DFT results

Within DFT-PBEsol, Cd6MgSeTe6 (Cm) (remark: doubtful: it includes the strain energy of another functional's geometry) is found to have a heat of formation of -0.44 eV per atom. Within MACE-MPA-0 (machine-learned potential), CoHfO3 (R3c) is found to have a frequency of the lowest Γ-point optical mode (negative values denote imaginary frequencies) of 89.41 1/cm. tetragonal Cs2MgH2F2 (I4/mmm) (+1.5% [001] uniaxial strain) was studied in HSE06@PBE, where its computed lowest direct bandgap equals 4.907 eV. tetragonal WIrAl3 (I4mm) was studied in PET-OMat-S (machine-learned potential), where its volume equals 14.7 A^3/atom. Within DFT-PBEsol, trigonal CsRbSnF6 (P3m1) (remark: doubtful) is found to have a hole effective mass mh* harmonically averaged over directions of 8.206 mₑ. Ru3Pt (Imm2) (+1.5% biaxial strain in the (001) plane) was studied in DFT-PBE, where its mean density of states in a window of roughly ±0.2 eV centred on EF equals 1.200 states/eV per atom, its average Fermi velocity equals 3.622 10⁵ m/s and its average in-plane stress (tensile positive) equals 8.050 GPa. rhombohedral TaCuAl10 (R-3) was studied in DFT-r2SCAN, where its volume equals 15.6 A^3/atom. Within AM05, Ta3Re7 (P3m1) is found to have a mean density of states in a window of roughly ±0.2 eV centred on EF of 0.909 states/eV per atom. R8 Ge (R-3) was studied in PET-MAD-S 1.6 (machine-learned potential), where its volume equals 20.9 A^3/atom. Experiment gives Ge (Fd-3m) a volume of 22.64 Å³/atom (298 K, diffraction). tetragonal Sr2ZrMoO6 (P4/mmm) was studied in DFT-PBEsol, where its mean density of states in a window of roughly ±0.2 eV centred on EF equals 0.272 states/eV per atom. Within DFT-PBE, tetragonal NaBiZr2O6 (P4/mmm) is found to have a heat of formation of -2.43 eV per atom. rhombohedral Sc3GaN4 (R-3m) (+2.25% [11-20] uniaxial strain) was studied in DFT-PBEsol (remark: doubtful: the gap is so narrow that the bands may be inverted), where its hole effective mass mh* harmonically averaged over directions equals 0.584 mₑ. Within PBE+rVV10L, hexagonal Cu2NiSe3 (P-6m2) is found to have a magnetization M of 0.11 μB per atom. tetragonal Mn7PtPd6 (P4/mmm) was studied in DFT-PBE, where its mean density of states in a window of roughly ±0.4 eV centred on EF equals 0.483 states/eV per atom, its spin polarization near EF equals -30.63 % and its largest local magnetic moment (spin contribution) equals 3.924 Bohr magnetons. tetragonal Ca2AlTaO6 (P4/mmm) was studied in HSE06@PBE, where its computed VBM–CBM gap equals 3.56 eV. Within MACE-MPA-0 (machine-learned potential), tetragonal MnPtNi6 (P4/mmm) (+2% strain along [110], no Poisson relaxation) is found to have a strain energy of 4.781 meV per atom and a uniaxial stress (tension positive) of 6.255 GPa. monoclinic Co2PdMn (P21/m) was studied in DFT-PBEsol, where its ⟨dNN⟩ (Mn site, 12-fold coordination) equals 2.483 angstrom. Within PBE+D3(BJ), CuPt-ordered InGaAs2 (R3m) (+1.5% biaxial strain in the (0001) plane) is found to have a volume of 26.3 A^3/atom. Within vdW-DF2, TiMoN2 (P-3m1) is found to have a volume of 10.6 A^3/atom. trigonal MgZn2S2Se (P3m1) was studied in SevenNet-0 (machine-learned potential), where its frequency of the lowest Γ-point optical mode (negative values denote imaginary frequencies) equals 33.34 1/cm. monoclinic AgNi2Al3 (P2/m) was studied in DFT-PBEsol, where its heat of formation equals -0.38 eV per atom. monoclinic CoFe (Cm) (+0.8% [100] uniaxial strain) was studied in DFT-PBEsol, where its volume equals 10.9 A^3/atom. As measured, unstrained CoFe (Pm-3m) has a volume of 11.66 Å³/atom (diffraction). tetragonal BiO2 (I41/amd) was studied in r2SCAN+rVV10, where its heat of formation equals -1.08 eV per atom. Within MACE-MPA-0 (machine-learned potential), LaNbO4 (Pmc21) is found to have a volume of 14.3 A^3/atom. In experiments on LaNbO4 (C2/c), the volume is 13.85 Å³/atom (diffraction).